At the WC level, Nb4AlC3 MAX phase (pressure: 8 GPa) shows a mean density of states in a window of roughly ±0.4 eV centred on E_F of 0.284 states/eV per atom.
At the PET-OMat-S (machine-learned potential) level, RuTaO4 (space group Cmmm, #65) shows a G_Hill of 74.14 GPa, a Hill-averaged Young's modulus of 199.5 GPa, a Poisson's ratio (Voigt–Reuss–Hill average) of 0.345, a polycrystalline longitudinal sound velocity of 6.136 km s⁻¹, a polycrystalline shear wave velocity of 2.983 km s⁻¹ and a Θ_D (elastic) of 442.2 K.
When unstrained AlNi (Pm-3m) is measured, the shear modulus is 71.5 GPa (polycrystal, 295 K). When unstrained AlNi (B2, Pm-3m) is measured, the Young's modulus is 184 GPa (298 K). According to DFT-PBEsol, AlNi (space group P4/mmm, #123) (in the AlCu lattice) has a mean density of states in a window of roughly ±0.2 eV centred on E_F of 0.502 states/eV per atom, a mean Fermi speed of 6.309 10⁵ m/s, a G_Hill of 53.37 GPa, a Hill-averaged Young's modulus of 137.5 GPa, a C11 of 177.1 GPa and a C12 of 69.42 GPa.
According to PET-OMat-S (machine-learned potential), gamma′-trinickel aluminide (pressure: 12 GPa) has a cell volume per atom of 10.6 A^3/atom.
Experimentally, Cs2PbSnI6 (alloy, Pnma) has a band gap of 1.35 eV (film, optical absorption onset). According to DFT-r2SCAN, Cs2PbSnI6 (space group P4/mmm, #123) has a theoretical band gap E_g of 1.03 eV.
At the DFT-PBEsol level, ruthenium tetraboride (space group Pnnm, #58) ([100] axis strained uniaxially by +1.2%) shows a theoretical band gap E_g of 0.00 eV.
At the DFT (LDA) level, Al6PAs3Sb2 (space group Pmm2, #25) shows a bulk modulus B_0 of 70 GPa.
At the PBE+U level, CdGeCrO4 (space group Pnma, #62) shows a lattice parameter along the a axis of 11.17 angstrom, a b lattice parameter of 6.534 angstrom and a c of 5.204 angstrom.